| formula | space group | system | method | remark | result | measured |
|---|---|---|---|---|---|---|
| NbTe4 (niobium tetratelluride) | P4/mcc | - | r2SCAN+rVV10 | - | volume 29.4 Å³/atom | volume 28.88 Å³/atom (diffraction) |
| barium bismuth oxide Ba2Bi2O7 | Imma | Ba vacancy (V_Ba), site 4c at 0.25 0.25 0.25 | r2SCAN with HSE06 band edges | - | unpaired electrons (charge +2) 2; unpaired electrons (charge +1) 1; unpaired electrons (charge -2) 0.00 | - |
| cubic yttrium oxide | - | H–H complex (H_i–H_i) | HSE06 hybrid DFT | - | transition level above valence band (+2/0) 3.16 eV; transition level below conduction band (+2/0) 2.50 eV; transition level above valence band (0/-2) 3.85 eV; transition level below conduction band (0/-2) 1.80 eV | - |
| BaZrO3 (barium zirconate) | R-3c | F-for-O substitution (F_O), in the growth that favours it most | r2SCAN with HSE06 band edges | further charges may be stable | formation energy with Fermi level in mid gap -1.34 eV | - |
| zircon-type hafnium silicate | - | interstitial F diffusion, 1+ charge state | HSE06 hybrid DFT | - | migration barrier (along [1 0 0]) 2.27 eV | - |
| α-quartz silica | - | Mg–N complex (Mg_Si–N_O) | r2SCAN meta-GGA | Mg_Si–N_O can rearrange into a lower defect; the host may rearrange around Mg_Si(+1); a lower state of Mg_Si(+1) may be missing | binding energy (positive if they attract) (Mg_Si(+1) + N_O(+1) → Mg_Si–N_O(+2)) 4.23 eV | - |
| praseodymium cobalt iodide Pr2Co2I | P6_3/mmc | (0001) surface plane, outermost layer half a plane of I, subsurface Pr | r2SCAN+rVV10 | - | outer atoms move out from slab middle (I) -0.14 Å | - |
| ThNBr (thorium nitride bromide) | P4/nmm | native Th interstitial (Th_i) | HSE06 hybrid DFT | - | transition level above valence band (0/-1) 3.10 eV; transition level below conduction band (0/-1) 0.53 eV; transition level above valence band (-1/-2) 3.46 eV; transition level below conduction band (-1/-2) 0.17 eV | - |
| Sr2P4O12·6H2O | P-1 | (0 0 1) surface plane, outermost layer H, subsurface O, H, H and O, from the bulk band edges | HSE06 hybrid DFT | - | electron affinity 0.91 eV | - |
| YBrCl2 | C2/m | - | HSE06 hybrid DFT | - | calculated layer band gap 5.77 eV | - |
| BaZn(CO3)F2 | P63/m | F vacancy | r2SCAN with HSE06 band edges | further charges may be stable | zero phonon line (hole capture at charge -1) 5.07 eV; relaxation energy (hole capture at charge -1) 1.84 eV; mean phonon energy (hole capture at charge -1) 46 meV; lower bound on the Huang Rhys factor (hole capture at charge -1) 39.7; classical barrier to nonradiative capture (hole capture at charge -1) 1.42 eV; emission peak if radiative (hole capture at charge -1) 3.23 eV | - |
| rubidium sodium holmium fluoride Rb2NaHoF6 | I4/m | O-for-F substitution (O_F), site 4e at 0 0 0.26 | r2SCAN with HSE06 band edges | - | zero phonon line (hole capture at charge -1) 4.71 eV; relaxation energy (hole capture at charge -1) 1.74 eV; mean phonon energy (hole capture at charge -1) 49 meV; lower bound on the Huang Rhys factor (hole capture at charge -1) 35.5; classical barrier to nonradiative capture (hole capture at charge -1) 1.27 eV; emission peak if radiative (hole capture at charge -1) 2.97 eV | - |
| CsNO2 (cesium nitrite) | P3_121 | F-for-O substitution (F_O), in equilibrium with the phases into which the crystal would decompose | r2SCAN with HSE06 band edges | further charges may be stable | formation energy with Fermi level at valence band top (charge +1) 1.75 eV; formation energy with Fermi level at valence band top (charge 0) 2.68 eV | - |
| silver phosphide Ag3P11 | Cm | (1 1 -1) surface plane, outermost layer half a plane of Ag, subsurface AgP and, on the other side, outermost layer half a plane of Ag, subsurface P | r2SCAN meta-GGA | - | mean surface energy 0.49 J/m²; mean tensile surface stress averaged over directions 0.3 N/m | - |
| Sc3CoGa5 intermetallic | P-62m | Mn in dilute solid solution | r2SCAN meta-GGA | it replaces Co; with a chemical potential of -0.62 eV for the replaced atom | heat of solution from its element -0.08 eV | - |
| (TaxRu1−x)2O5 (x = 0.875) | C2/c | chemically disordered alloy | r2SCAN meta-GGA | - | mean sizes of spin moments in atomic spheres (Ru) 1.33 μB | - |